half-Heusler titanium cobalt antimonide (temperature: 300) was studied in HSE, where its lattice thermal conductivity along c at 300 K by the Boltzmann equation in HSE06 equals 26.87 W/(m K). Measurements on it find a thermal conductivity of 25 W/(m K) (300 K).